First-principles data

PBE gives ordered ScIn₀.₅Al₀.₅O₃ (R3) a volume of 11 Å³ per atom.
rev-vdW-DF2 gives SnPtSe₄ (P2/m) (remark: doubtful) a density of states within about 0.2 eV of the Fermi level of 0.067 states/eV per atom.
PET-OMAD-S+D3(BJ) (machine-learned potential) predicts that Ga₆PAs₅ (P3m1) (-2.4% (101̄0) biaxial strain) has a volume of 21 Å³ per atom.
PBE predicts that ordered Na₀.₇₅Li₀.₂₅FeSe₂ (P1) has a calculated smallest direct gap of 0.514 eV.
PBE gives rock-salt ScP (Fm-3m) (at 12 GPa) a density of states within about 0.2 eV of the Fermi level of 0.129 states/eV per atom.
Measurements on LiCaAlF6 (P-31c) find a band gap of 12.65 eV (single crystal, synchrotron VUV reflection and luminescence excitation spectra). PBE predicts that colquiriite LiCaAlF₆ has a calculated smallest direct gap of 7.666 eV.
PBE predicts that CsTiSSe (Pmm2) has a formation energy of -1.2 eV per atom.
rev-vdW-DF2 predicts that ordered PbS₀.₂₅Se₀.₇₅ (P4/mmm) has a formation energy of -0.6 eV per atom.
When Si0.5Ge0.5 (diamond-type random alloy, Fd-3m) is measured, the highest zone-centre phonon is 490 cm⁻¹ (film, 300 K, Raman scattering). PBEsol predicts that ordered Si₀.₅Ge₀.₅ (Pmma) (at 1.5 GPa) (remark: without LO-TO splitting) has a highest zone-center phonon frequency of 490 cm⁻¹.
vdW-DF-cx gives Ba₂OBr₂ (Ibam) a calculated band gap of 3.5 eV.
r²SCAN predicts that Sr₂HfRuO₆ (C2/m) (ε_biax = +4.5% in the (001) plane, all other strains zero) has a net magnetic moment of 0.2 μB per atom.
PBEsol predicts that Al₃As₂Sb (P3m1) has an elastic constant C33 of 126.9 GPa, an elastic constant C44 of 30.40 GPa and a hole mass (harmonic mean over directions) of 0.227 m_e.
CHGNet 0.3.0 (machine-learned potential) predicts that Ni₂Cu₅ (C2/m) (+2.4% (001) biaxial strain) has a volume of 12 Å³ per atom.
revPBE+SOC gives PtCd2 (Fm-3m) a density of states within about 0.2 eV of the Fermi level of 0.325 states/eV per atom and a mean Fermi velocity of 9.981 10⁵ m/s.
rigid-ion Morse (force field) predicts that Mg₂TiSiO₆ (R3) (+1% uniaxial strain parallel to [0001]) (remark: without LO-TO splitting) has a highest zone-center phonon frequency of 850 cm⁻¹.
LDA predicts that ScGa₂PO₇ (Cm) (-1.5% uniaxial strain parallel to [010]) has a longest distance from P to its first shell of neighbours of 1.559 Å and a mean transverse strain of 0.366 %.
PBE+D3(BJ) predicts that MoReS₃Te (P3m1) has a density of states within about 0.2 eV of the Fermi level of 0.496 states/eV per atom.
MEAM (force field) gives Fe₂Co₃Ni₃ (Pmmm) (+3% (001) biaxial strain) an energy relative to the unstrained cell of 13.59 meV/atom and a mean in-plane stress, positive in tension of 5.926 GPa.
HSE06@PBE predicts that ordered W₀.₇₅Mo₀.₂₅Se₂ (Pmm2) (+1.2% uniaxial strain parallel to [010]) has a calculated band gap of 1.3 eV.
PBE+D3(BJ) predicts that HfMo₂ReS₈ (P3m1) has a volume of 18 Å³ per atom.
PET-MAD-S 1.6 (machine-learned potential) predicts that CuAu-I ordered In₀.₅Ga₀.₅As (P4̄m2) has a lowest optical phonon at the zone centre (negative if imaginary) of 66.55 cm⁻¹.
r²SCAN predicts that ordered GeSn₁.₅Si₀.₅N₄ (Pm) (+0.75% (100) biaxial strain) has a mean electron effective mass of 0.21 electron masses.
PBE gives Pd₂Co₃ (I4/mmm) (remark: doubtful) a density of states within about 0.2 eV of the Fermi level of 1.159 states/eV per atom.
PET-MAD-S 1.6 (machine-learned potential) gives Ti₃VC₂N₂ (Cm) (-1.2% (001) biaxial strain) an energy relative to the unstrained cell of 4.977 meV/atom and a mean in-plane stress, positive in tension of -7.019 GPa.